DFT results

Sb2S3 (R-3m)
functional: PBE+D3(BJ)
atomic volume: 23.6 Å3/atom
experiment: Sb2S3 (Pnma): volume = 24.36 Å³/atom (diffraction)

tetragonal TiTaNb2C4 (P4mm, no. 99), (110) surface, 11.1 Å thick layer
functional: LDA
near-Fermi-level density of states (DOS, window half-width ≈ 0.2 eV): 0.405 states/eV per atom

Mg4SeTe3 (Cm), (010) surface, 11.3 Å film
functional: PBE
average nearest-neighbour interatomic distance: 2.675 angstrom
slab thickness between the outermost nuclei: 9.598 angstrom
minimum interatomic distance: 2.511 angstrom

monoclinic Ti2CN (C2/m, no. 12), (010) surface, 6.0 Å thick layer
functional: SevenNet-l3i5 (machine-learned potential)
surface energy σ: 2.81 J/m^2

orthorhombic K2Au2GeSe4 (Fddd, no. 70), (010) surface, 10.5 Å thick layer
functional: r²SCAN
electron affinity: 3.59 eV

tetragonal AgCu (P4/nmm, no. 129), (110) surface, 5.9 Å thick layer
functional: PBEsol
remark: doubtful: the k-mesh, or the interpolation on it, may be too coarse
near-Fermi-level density of states (DOS, window half-width ≈ 0.2 eV): 0.407 states/eV per atom

B-tantala, (001) surface, 10.7 Å thick layer
functional: PET-OMAD-S (machine-learned potential)
surface energy σ: 1.68 J/m^2

r-boron nitride (R3m, no. 160)
functional: r2SCAN+rVV10
average electron effective mass: 0.49 m_e

demicheleite-(I) (bismuth sulfide iodide), (010) surface, 8.3 Å thick layer
functional: PBEsol
average nearest-neighbour interatomic distance: 2.688 angstrom
slab thickness between the outermost nuclei: 6.722 angstrom
minimum interatomic distance: 2.528 angstrom

rhombohedral CoAuSi4 (R-3m, no. 166), (11-20) surface, 7.8 Å thick layer
functional: PBE
near-Fermi-level density of states (DOS, window half-width ≈ 0.2 eV): 0.418 states/eV per atom

rhombohedral MgAg (R-3m, no. 166), (10-10) surface, 3.5 Å thick layer
functional: PBE
remark: doubtful
near-Fermi-level density of states (DOS, window half-width ≈ 0.2 eV): 0.340 states/eV per atom

monoclinic ordered Cd0.5Mg0.125Zn0.375Se0.375Te0.625 (Pm, no. 6)
functional: GLLB-SC
directionally averaged hole effective mass (harmonic mean): 0.266 m_e

monoclinic Ta2AsPO10 (C2, no. 5)
functional: r²SCAN
mixing energy relative to TaPO5 and TaAsO5 in the C2/c structure: 4.191 meV/atom

MgZn3O4 (P3m1), neutral O vacancy (site 2 of 4), 32-atom cell, from the pure elements
functional: MACE-MPA-0 (machine-learned potential)
formation enthalpy: 5.93 eV

trigonal ordered Cd0.75Hg0.25S0.75Se0.25 (P3m1, no. 156)
functional: PBE
remark: doubtful: it includes the strain energy of another functional's geometry
ΔE_f: -0.51 eV/atom

orthorhombic Fe2PtPd (Pmmm, no. 47), (110) surface, 6.5 Å thick layer
functional: PBEsol
WF: 5.01 eV

cesium silver antimony bromide double perovskite (Fm-3m, no. 225)
functional: PBEsol
lattice parameter a: 11.08 angstrom
experiment: a = 11.158 Å (single crystal, single-crystal X-ray diffraction)

orthorhombic VNbO4 (Imm2, no. 44)
functional: HSE06+D3(BJ)
net magnetization: 0.33 Bohr magnetons per atom

α-sodium trioxovanadate(V) (C2/c, no. 15), (001) surface, 11.1 Å thick layer
functional: PBEsol+U
remark: doubtful: it includes the strain energy of another functional's geometry
surface energy σ: 0.51 J/m^2

monoclinic YInSi2O7 (C2, no. 5)
functional: PBE0@PBE
calculated VBM–CBM gap: 6.01 eV

ZrTi2Si3O12 (P1)
functional: PBEsol
mixing energy relative to TiSiO4 and ZrSiO4 in the P2 structure: 0.888 meV/atom

CaF2-type cobalt disilicide, (111) surface, 6.2 Å thick layer
functional: PBE
average nearest-neighbour interatomic distance: 2.296 angstrom
slab thickness between the outermost nuclei: 4.425 angstrom
minimum interatomic distance: 2.286 angstrom

trigonal GaBN2 (P3m1, no. 156), (11-20) surface, 8.6 Å thick layer
functional: r2SCAN+rVV10
remark: doubtful: it includes the strain energy of another functional's geometry
surface energy σ: 0.85 J/m^2

monoclinic AlCu (C2/m, no. 12), (100) surface, 11.3 Å thick layer
functional: MACE-MPA-0 (machine-learned potential)
surface energy σ: 1.20 J/m^2

Ge2SSe, sheet
functional: PBE
remark: doubtful: the k-points may have missed a band edge, or a crossing of bands
electron affinity: 3.36 eV

rhombohedral ordered W0.25Mo0.75 (R-3m, no. 166), (0001) surface, 3.6 Å thick layer
functional: rSCAN
remark: doubtful: it includes the strain energy of another functional's geometry
surface energy σ: 3.25 J/m^2

chalcopyrite magnesium silicon nitride (I-42d, no. 122), neutral Mg_Si center, 32-atom simulation cell, with respect to the elemental phases
functional: PET-OMat-S (machine-learned potential)
formation enthalpy: 5.70 eV

rutile germania, (001) surface, 7.2 Å thick layer
functional: LDA
electron affinity: 6.59 eV

tetragonal ordered Cd0.25Hg0.25Zn0.5Te (I-4, no. 82)
functional: PBEsol
lattice parameter a: 6.302 angstrom
cell parameter along the c axis: 12.47 angstrom

trigonal InAlBAs3 (P3m1, no. 156), neutral As_Al center, cell size N_atoms = 24
functional: PBE
mean radial shift ⟨Δr⟩ of the defect's first neighbours (negative if inward): 0.128 angstrom
maximum host-atom displacement: 0.186 angstrom

orthorhombic ordered Hf0.5Ti0.5S2 (Cmmm, no. 65), vanadium-on-Hf substitution, on 1 of 4 sublattice sites
functional: WC
remark: doubtful: the moment doesn't fit the electron count, so bands are partly filled on this k-mesh
net spin magnetization integrated over the cell: 0.630 μB
largest local magnetic moment (spin contribution): 0.589 μB

fcc ruthenium metal, Co_Ru center, on 1 of 27 sublattice sites
functional: PBE
energy of substitution: 0.34 eV